Simulation summary

## TaWMo2C4 in P3m1, trigonal
DFT (PBEsol) results
formation energy from the elements: -0.2 eV per atom

## Ta4MoSe10 in R3m
rVV10 results
formation energy from the elements: -0.7 eV per atom

## In2GaP2As in Cm
DFT (r2SCAN) results
formation energy from the elements: -0.4 eV per atom

## cherepanovite (rhodium monoarsenide), +1.6% uniaxial strain along [001]
PET-OMAD-S (machine-learned potential) results
volume: 15 Å^3/atom
expt.: unstrained RhAs (Pnma): volume 15.09 Å³/atom (diffraction)

## CoCrS2Br2, sheet, -2% uniaxial strain along a shortest lattice vector
DFT-LDA results
magnetization M: 0.5 μ_B/atom

## Hf2ZrSiS8 in P-42m
DFT (PBEsol) results
elastic Debye temperature θD: 292.7 K

## neptunium antimonide in Fm-3m, cubic
hybrid DFT (HSE06) results
magnetization M: 2.0 μ_B/atom

## FeCuGa2 in P4/mmm, tetragonal
DFT (r2SCAN) results
remark: doubtful: it relaxed to a cell whose proportions differ from the given one's by over 8%
volume: 13 Å^3/atom

## Sc3CoAg2 in P4/mmm, tetragonal, +2.25% biaxial strain in the (001) plane
LAK results
magnetization M: 0.1 μ_B/atom

## Ru4Rh in I4/m, tetragonal
DFT (PBEsol) results
formation energy from the elements: 0.1 eV per atom

## B13O2 in R-3m, rhombohedral
DFT (PBEsol) results
formation energy from the elements: -0.1 eV per atom

## SbGa3S4Te2 in Cm, monoclinic
PET-MAD-S 1.6 (machine-learned potential) results
formation energy from the elements: -0.5 eV per atom

## SrZrTi2O7 in C2
DFT (PBEsol) results
volume: 15 Å^3/atom

## RbKCdO2 in I4mm
hybrid DFT (HSE06) results
lowest photon energy hν with α ≥ 10 μm⁻¹: 4.211 eV
power reflection coefficient at 589 nm: 7.875 %
optical constant n at 589 nm: 1.780
extinction coefficient k at 589 nm: 0.000
optical constant n at 193 nm: 1.806
extinction coefficient k at 193 nm: 1.064

## Ta5Mn4Co in P4/mmm, tetragonal
DFT (r2SCAN) results
theoretical electronic band gap: 0.0 eV

## Nb3Ru5Cu4 in Pmmm, orthorhombic
DFT (PBEsol) results
volume: 14 Å^3/atom